Simulation summary

Calculations on ordered PbSe₀.₈Te₀.₂ in R3m with SevenNet-0 (machine-learned potential) yield a ΔH_f of -0.44 eV atom⁻¹.

Calculations on La2 Na1 S4 Tl1 in P2/m with DFT-HSE06 yield a ΔH_f of -1.83 eV atom⁻¹.

Calculations on Ga1 O6 Y3 in Cmc2₁ ((001) plane strained biaxially by -1%) with DFT-HSE06 yield a calculated minimum direct energy gap of 5.735 eV, a ΔE vs. the undeformed cell of 2.583 meV per atom and a mean biaxial stress (tension positive) of -2.967 GPa. When unstrained Ga1 O6 Y3 (Cmc21) is measured, the band gap is 5.49 eV (powder, UV-visible absorption).

Calculations on Ge2 S1 Sn1 Te2 in P-3m1 (at a pressure of 1 GPa) with DFT-PBEsol yield a volume per atom of 24.5 Å3/atom.

With DFT (LDA), we obtain for C1 Li1 N1 O1 in Cmcm (remark: doubtful: it includes the strain energy of another functional's geometry) a ΔH_f of -1.12 eV atom⁻¹.

With DFT-r2SCAN, we obtain for Ag1 Fe2 Sb1 Te4 in C2 a mean density of states in a window of roughly ±0.4 eV centred on E_F of 0.509 states/eV per atom, a spin polarization P close to the Fermi level of -45.68 %, a maximum atom-resolved spin moment of 3.369 μ_B and a relative energy E_rel (reference: I-42m ordering) of -14.48 meV per atom.

With DFT-PBEsol, we obtain for Hf3 N4 Y1 in P6₃/mmc a mean density of states in a window of roughly ±0.4 eV centred on E_F of 0.279 states/eV per atom, a polycrystalline shear modulus in the Voigt-Reuss-Hill approximation of 162.4 GPa, an E_Hill of 399.7 GPa, an elastic constant C11 of 452.5 GPa, an elastic constant C12 of 136.6 GPa and an elastic constant C13 of 150.0 GPa.

Calculations on tetragonal BiOBr in P4/nmm ((001) plane strained biaxially by -3%) with evGW0@r²SCAN yield a calculated minimum direct energy gap of 4.636 eV and a median optical excitation energy of 7.662 eV. Experimentally, unstrained BiOBr (P4/nmm) has a smallest direct gap of 3.0 eV (293 K, optical absorption).

Calculations on Ba2 Fe1 O6 Ta1 in P4/mmm (+1.6% (001) biaxial strain, out-of-plane dimension fixed) with PBEsol+DMFT (remark: not the ground state) yield a largest persistent d-electron local moment in the paramagnet of 4.682 μ_B and a max. d-shell μ_inst of 4.713 μ_B.

Calculations on ordered In₀.₂Al₀.₈P₀.₈As₀.₂ in R3m with PET-OMat-S (machine-learned potential) yield a ΔH_f of -0.50 eV atom⁻¹.

Calculations on Al1 Ni1 O6 Sc2 in R3 with DFT-r2SCAN yield a volume per atom of 10.0 Å3/atom.

With PET-MAD-S 1.6 (machine-learned potential), we obtain for Fr4NaAg3S4 in C2/m (at 1 GPa) a volume per atom of 33.9 Å3/atom.